First-principles data

crystal  space group  case  observed  method  remark  result
Li2USe3  C2/m, no. 12  -  -  SevenNet-0 (machine-learned potential)  -  lowest optical-branch frequency at the BZ center (negative for an imaginary mode) 56.64 1/cm
Hf2PtNiSi4  Pm, no. 6  under biaxial strain of +0.75% in the (001) plane  -  r²SCAN  -  longest Hf–neighbour distance in the first coordination sphere 3.544 Å; strain along the (001) plane normal -0.896 %
WAu3  P63/mmc  -  -  GGA-PBEsol  -  V/N 16.7 Å³/atom
InGaSe3  P63/mmc  -  -  r²SCAN  -  ΔEf -0.51 eV atom⁻¹
Hf4Ir2Co  R-3m, no. 166  -  -  PET-OMat-S (machine-learned potential)  -  VRH shear modulus G 49.91 GPa; E_VRH 135.9 GPa; stiffness matrix element C11 231.5 GPa; stiffness matrix element C12 136.3 GPa; stiffness matrix element C13 128.8 GPa; stiffness matrix element C33 220.6 GPa
AlGaS3  R3m, no. 160  -  -  r²SCAN+rVV10  -  hole conductivity effective mass (directional harmonic mean) 0.581 m0
Ge4SeTe3  Pm  +1.6% uniaxial strain along [100]  -  GW (G0W0 from HSE06)  -  theoretical band-gap energy 0.24 eV
LiFe3C  Pm-3m, no. 221  -  -  PBEsol+SOC  -  net magnetic moment μ 1.00 Bohr magnetons per atom
BaSc2HfO6  P4/mmm, no. 123  -  -  mBJ  doubtful  hole conductivity effective mass (directional harmonic mean) 1.351 m0
B1 ZrN  -  -  -  WC  -  density of states N(E) averaged over approximately EF ± 0.2 eV 0.334 states/eV per atom; ⟨vF⟩ 10.16 10⁵ m/s
TiFe6Ge4Si2  P6/mmm  +3% uniaxial strain along [1-100]  -  PET-OMat-S (machine-learned potential)  -  energy difference ΔE with respect to the unstrained lattice 5.930 meV atom⁻¹; uniaxial stress (tension positive) 5.149 GPa
Sc3In3HfSe8  R-3m, no. 166  -  -  MACE-MPA-0 (machine-learned potential)  -  bulk modulus B0 33 GPa
BN  F-43m  +2.4% shear strain between [110] and [001]  unstrained BN (zincblende, F-43m): refractive index = 2.117 (visible range)  GGA-PBEsol  -  optical absorption threshold at 10 per micron 8.704 eV; reflectivity R(λ = 589 nm) 13.99 %; 589 nm refractive index 2.195; imaginary refractive index (589 nm) 0.000; 193 nm refractive index 2.491; imaginary refractive index (193 nm) 0.000
Gd3Al5O12  Ia-3d, no. 230  -  -  HSE12s  -  max. atomic spin moment ms 6.961 μ_B
rock-salt CdO  -  -4.5% strain along the [001] axis, no transverse cell relaxation  -  LDA  -  density of states N(E) averaged over approximately EF ± 0.2 eV 0.119 states/eV per atom; energy difference ΔE with respect to the unstrained lattice 24.52 meV atom⁻¹; uniaxial stress (tension positive) -15.29 GPa
CuHS  Aem2, no. 39  -  -  r²SCAN+D3(BJ)  -  hole conductivity effective mass (directional harmonic mean) 0.583 m0
C20H16Br2  P-1  +1.5% biaxial strain in the (001) plane  unstrained C20H16Br2 (P-1): volume = 10.60 Å³/atom (133 K, diffraction)  r²SCAN+rVV10  -  V/N 10.4 Å³/atom
Ga2Al2BAs5  Cm, no. 8  ordered Cm structure with 53% unlike-atom pairs  -  HSE06  -  V/N 20.8 Å³/atom
TiV2N  P4/nmm, no. 129  with the lattice vectors of ZrV2N  -  PET-OMat-S (machine-learned potential)  -  stiffness matrix element C44 48.98 GPa; Voigt-Reuss-Hill Poisson ratio ν_VRH 0.313; longitudinal sound speed in the polycrystalline material 6.408 km s⁻¹; polycrystalline shear wave velocity 3.343 km s⁻¹; θD from elastic constants 471.6 K
Ca3PdGa3Sn2  P-62m, no. 189  -  -  r²SCAN  -  V/N 22.8 Å³/atom
Sr2HgGe  P4/mmm, no. 123  ordered P4/mmm structure with 67% unlike-atom pairs  -  LDA  -  V/N 27.4 Å³/atom
Be3HgS4  P-43m, no. 215  -  -  MS-PBEl  -  hole conductivity effective mass (directional harmonic mean) 0.523 m0
Sr4CrFeO6  C2/m, no. 12  +1.6% uniaxial deformation along [001]  -  r²SCANh  -  net magnetic moment μ 0.00 Bohr magnetons per atom
Mg4InSe5  I4/mmm, no. 139  -  -  GGA-PBEsol  -  density of states N(E) averaged over approximately EF ± 0.2 eV 0.064 states/eV per atom
V2MoZrN4  P-6m2  -  -  r²SCAN+rVV10  -  density of states N(E) averaged over approximately EF ± 0.2 eV 0.590 states/eV per atom
TaTiRu2  Pmma  +1.5% biaxial strain in the (010) plane  -  OFR2  -  theoretical band-gap energy 0.00 eV
C2F6Se  P2_1/m, no. 11  at 3 GPa  -  PET-OMat-S+D3(BJ) (machine-learned potential)  -  V/N 12.8 Å³/atom
C12H4Cl4S4  P2_1/c, no. 14  at 4 GPa  -  r²SCAN+D3(BJ)  -  average electron effective mass 5.79 m0
K3VTe4  I-43m, no. 217  -  -  HSE06  -  ΔEf -0.82 eV atom⁻¹
SnS2  R-3m, no. 166  +2.4% uniaxial deformation along [1-100]  unstrained SnS2 (CdI2 type, berndtite, P-3m1): band gap = 2.2 eV  HSE06+D3  -  theoretical band-gap energy 2.06 eV
ScP  P6_3/mmc, no. 194  NiAs-type starting geometry  -  r²SCAN  -  density of states N(E) averaged over approximately EF ± 0.2 eV 0.120 states/eV per atom
Ni3Au2AgIn2  Amm2, no. 38  -  -  GGA-PBEsol  -  ΔEf -0.02 eV atom⁻¹